Calculated properties

Crystal; Symmetry; System; Method; Remark; Result; expt.
NbNi3; Pmmn; -; PBEsol; -; density of states within about 0.2 eV of the Fermi level 0.649 states/eV per atom; -
SiGe; No. 40; +2% uniaxial deformation along [010]; PBEsol; without LO-TO splitting; top optical phonon 463 cm-1; Si0.5Ge0.5 (diamond-type random alloy, Fd-3m): highest zone-centre phonon = 490 cm⁻¹ (film, 300 K, Raman scattering)
magnesium zinc oxide MgZnO2; No. 156; -; LDA; -; mean electron mass 0.27 m_e; -
zirconium titanium selenide ZrTiSe4; No. 10; (100) in-plane biaxial strain of +1.5%; PBE+D3(BJ); -; volume 22.9 Å³/atom; unstrained ZrTiSe4 (P2/m): volume = 23.13 Å³/atom (diffraction)
cadmium manganese sulfide Cd3MnS4; No. 38; -; PBEsol; doubtful: it includes the strain energy of another functional's geometry; energy of formation -0.60 eV/atom; -
wurtzite aluminum nitride; No. 186; +1.6% uniaxial deformation along [0001]; PBEsol+D3; -; "hole mass (harmonic mean over directions) 0.706 m_e; energy relative to the unstrained cell 2.722 meV/atom; uniaxial stress, positive in tension 5.288 GPa"; -
antifluorite lithium telluride; No. 225; -; PBE; -; mean electron mass 0.36 m_e; -
zirconium hafnium niobium nitride ZrHf2NbN4; No. 65; +2.4% uniaxial deformation along [010]; LAK; -; density of states within about 0.2 eV of the Fermi level 0.357 states/eV per atom; -
cubic lead titanate; No. 221; -; AM05; -; energy of formation -2.37 eV/atom; PbTiO3 (P4mm): formation enthalpy = -1191 kJ/mol (single crystal, 298 K, Knudsen effusion mass spectrometry with DSC heat capacities)
PbGe3S4; No. 6; -; r2SCAN; doubtful: it includes the strain energy of another functional's geometry; energy of formation -0.35 eV/atom; -
lithium gallium fluoride LiGaF4; No. 215; -; PBEsol; -; "lowest optical phonon at the zone centre (negative if imaginary) 127.0 cm⁻¹; mean electronic relative permittivity 2.054; long-wavelength refractive index (mean over directions) 1.433; birefringence (extraordinary less ordinary index) 0.000"; -
ScBAs2; Cm; +3% biaxial strain in the (001) plane; PBE; -; density of states within about 0.4 eV of the Fermi level 0.249 states/eV per atom; -
Ga2SeS; No. 187; -2.4% uniaxial deformation along [1-100]; r²SCAN+rVV10; -; calculated band gap 1.45 eV; -
LiCuGa2S4; Aem2; -; PBEsol; doubtful; "mean distance to the nearest neighbour 2.251 Å; lattice constant c 10.62 Å"; -
lutetium fluoride; No. 164; -3.6% uniaxial deformation along [0001]; SevenNet-0 (machine-learned potential); without LO-TO splitting; top optical phonon 520 cm-1; unstrained LuF3 (Pnma): highest zone-centre phonon = 528 cm⁻¹ (295 K, polarized Raman)
hafnium zirconium molybdenum nitride Hf2ZrMoN4; No. 156; +2% biaxial strain parallel to (0001), zero out-of-plane strain; PBEsol; -; "density of states within about 0.2 eV of the Fermi level 0.400 states/eV per atom; energy relative to the unstrained cell 14.70 meV/atom; mean in-plane stress, positive in tension 9.996 GPa"; -